tetragonal Ag$_{2}$Bi$_{2}$O$_{4}$Se$_{2}$Zr [I4/mmm]
functional: HSE06+D3(BJ)
remark: doubtful: it includes the strain energy of another functional's geometry
formation energy: -1.46 eV/atom

BaAg2AlSe4 [I222]
functional: r2SCAN
formation energy: -1.02 eV/atom

orthorhombic Cu$_{7}$Ni$_{2}$ [Immm]
functional: PET-OMat-S (machine-learned potential)
formation energy: 0.01 eV/atom

rhombohedral Bi$_{2}$CaNbO$_{6}$ [R3]
functional: MS2
remark: doubtful: it includes the strain energy of another functional's geometry
formation energy: -2.05 eV/atom

WRu5Si4 [P4/mmm]
functional: PBEsol
formation energy: -0.59 eV/atom

rhombohedral Al$_{2}$NO [R$\bar{3}$m]
functional: BEEF-vdW
remark: doubtful: it includes the strain energy of another functional's geometry
formation energy: -1.07 eV/atom

rhombohedral NiTi [R$\bar{3}$m]
functional: r2SCAN
formation energy: -0.07 eV/atom
experimental value: NiTi (Pm-3m): formation enthalpy -62.19 kJ/mol, or -0.3223 eV/atom (solution calorimetry in liquid Al)

monoclinic Br$_{6}$NO$_{2}$P [C2/m]
functional: LDA
formation energy: -0.42 eV/atom

tetragonal OSe$_{3}$Sr$_{4}$ [P4/mmm]
functional: r2SCAN
formation energy: -2.36 eV/atom

WMo3VC5 [Amm2]
functional: PET-OMat-S (machine-learned potential)
formation energy: -0.20 eV/atom

Nb2Fe3Co [P63/mmc]
functional: GAM
remark: doubtful
formation energy: -0.02 eV/atom

Ca3In2O6 [I4/mmm]
functional: MACE-MPA-0+D3(BJ) (machine-learned potential)
formation energy: -2.37 eV/atom

Ni4P2O9 [Pnma]
functional: vdW-DF
remark: doubtful: it includes the strain energy of another functional's geometry
formation energy: -1.40 eV/atom

ErTi3N4 [P6_3/mmc, No. 194]
functional: BEEF-vdW
remark: doubtful: it includes the strain energy of another functional's geometry
formation energy: -1.54 eV/atom

trigonal Hf$_{3}$S$_{3}$Se$_{2}$Te [P3m1]
functional: rev-vdW-DF2
formation energy: -1.44 eV/atom

orthorhombic Al$_{6}$Co$_{8}$GeIn [Fmmm]
functional: PBEsol
formation energy: -0.45 eV/atom

cubic Cu$_{7}$V [Fm$\bar{3}$m]
functional: r2SCAN
formation energy: 0.11 eV/atom

HfSnVS6 [P312]
functional: rev-vdW-DF2
formation energy: -0.99 eV/atom

tetragonal Al$_{4}$MgRh$_{5}$ [P4/mmm]
functional: PBEsol
formation energy: -1.00 eV/atom

tetragonal Cd$_{5}$Sn$_{3}$ [P4/mmm]
functional: HSE06
formation energy: 0.08 eV/atom

tetragonal CrSi$_{3}$V$_{4}$ [I4/mcm]
functional: SevenNet-0 (machine-learned potential)
formation energy: -0.56 eV/atom

VSn2 [P6222]
functional: PBEsol
formation energy: 0.05 eV/atom

Cu2InBSe4 [Ama2, No. 40]
functional: r2SCAN
formation energy: -0.31 eV/atom

monoclinic La$_{4}$MoSbSe$_{2}$ [P2/m]
functional: HSE06
formation energy: -1.12 eV/atom

orthorhombic Cr$_{4}$MoTaTi$_{2}$ [Pmmm]
functional: optB86b-vdW
remark: doubtful: it includes the strain energy of another functional's geometry
formation energy: 0.10 eV/atom

monoclinic AuIn$_{3}$Pd [P2/m]
functional: r2SCAN
formation energy: -0.37 eV/atom

rhombohedral S$_{7}$SeSn$_{3}$Ti [R3m]
functional: PET-MAD-S 1.6 (machine-learned potential)
formation energy: -0.74 eV/atom

cubic BaRhSi [P2$_{1}$3]
functional: OFR2
remark: doubtful: it includes the strain energy of another functional's geometry
formation energy: -0.70 eV/atom

Ag4Cu3Al [I4/mmm]
functional: LAK
remark: doubtful: it includes the strain energy of another functional's geometry
formation energy: 0.14 eV/atom

ReMo3S8 [Imm2, No. 44]
functional: r²SCAN-L
remark: doubtful: it includes the strain energy of another functional's geometry
formation energy: -0.83 eV/atom

Ti5ZnSn2 [I4/mmm]
functional: PBEsol
formation energy: -0.19 eV/atom

RuNi3Pt2 [P3m1]
functional: PET-OMat-S (machine-learned potential)
formation energy: 0.08 eV/atom